At the PBE level, CdZnO2 in R-3m shows an enthalpy of formation of -1.10 eV atom⁻¹.
According to PBEsol, Sr2SbF in P4/mmm has a V/N of 28.7 A^3/atom.
According to LDA (VWN), Li2Ni3F8 in R-3m has a magnetization M of 0.46 μ_B/atom.
According to PBE0+D4, low quartz (SiO2) has a computed smallest direct gap of 8.711 eV. In experiments on SiO2 (P42/mnm), the optical gap is 8.75 eV (single crystal, 290 K, optical absorption threshold).